First-principles data

In the lab, PtSe2 (P-3m1) at ambient pressure shows a volume of 20.18 Å³/atom (diffraction). HSE06+D3(BJ) predicts that PtSe₂ (space group R3̄m) (at a pressure of 2 GPa) has an average volume per atom of 20.4 Å³/atom.
Experiment gives Mg2SiO4 (Pnma) at ambient pressure a volume of 10.37 Å³/atom (diffraction). r²SCAN+D3(BJ)-ATM gives Mg₂SiO₄ (space group I4̄2d) (at a pressure of 3 GPa) an average volume per atom of 10.5 Å³/atom.
optPBE-vdW predicts that ZnCu₂GeTe₄ (space group I4̄) has an average volume per atom of 28.6 Å³/atom.
PET-MAD-S 1.6 (machine-learned potential) predicts that In4AsSb3 (space group Amm2) has an average volume per atom of 33.3 Å³/atom.
DFT-PBEsol gives SrIr3B2 (space group P6/mmm) an average volume per atom of 13.5 Å³/atom.
hybrid DFT (HSE06) predicts that KRb3Sr4Bi4 (space group I4mm) (+2.4% biaxial strain in the (001) plane) has an average volume per atom of 49.0 Å³/atom.
DFT-PBEsol gives InGaSbAs (space group P3m1) an average volume per atom of 28.4 Å³/atom.
DFT (r2SCAN) predicts that InGaAl2N4 (space group C2/m) (at 2.5 GPa) has an average volume per atom of 9.6 Å³/atom.